Computed values

Al3P2As (I-4m2), +1.5% biaxial strain in the (001) plane, other dimensions held | GFN1-xTB (tight binding) | energy relative to the unstrained cell 4.468 meV/atom | mean in-plane stress, positive in tension 2.133 GPa
Cu1 Mo1 Nb1 Ti1 (F$\bar{4}$3m, no. 216) | r2SCAN (remark: without LO-TO splitting) | top optical phonon 237 cm-1
Al1 La2 N1 Sr1 (P4/mmm, no. 123) | HSE06 | lowest optical phonon at the zone centre (negative if imaginary) 30.41 cm⁻¹
N3 Nb4 (Cmmm, no. 65) | r2SCAN | density of states within about 0.2 eV of the Fermi level 0.477 states/eV per atom
C2 Nb1 Si2 W3 (P3m1, no. 156) | PET-OMat-S (machine-learned potential) | energy of formation -0.10 eV/atom
Ni6 Ti1 Zn1 (Cmmm, no. 65), lattice fixed to that of ZrTiNi$_{6}$ | r2SCAN | density of states within about 0.2 eV of the Fermi level 1.003 states/eV per atom | spin polarisation near the Fermi level -60.21 % | largest spin moment on one atom 0.562 μB
Pd1 Sc1 Sn1 (F$\bar{4}$3m, no. 216) | LDA | lowest optical phonon at the zone centre (negative if imaginary) 160.8 cm⁻¹
bismuth thiobromide (P6$_{3}$mc, no. 186) | HLE17 | theoretical smallest direct gap 2.278 eV; vs measured: BiSBr (Pnma): smallest direct gap = 2.03 eV (film, photothermal deflection spectroscopy)
Li2Nb2Se3O (P3m1) | LDA | hole mass (harmonic mean over directions) 0.878 m_e
Ge1 La2 Zn1 (Fm$\bar{3}$m, no. 225) | PBEsol | bulk modulus 61 GPa
Au2 Ga3 Y1 (P6/mmm, no. 191) | PET-MAD-S 1.6 (machine-learned potential) (remark: without LO-TO splitting) | top optical phonon 242 cm-1
MnB4 (Pnnm) | WC | net moment 0.11 μB/atom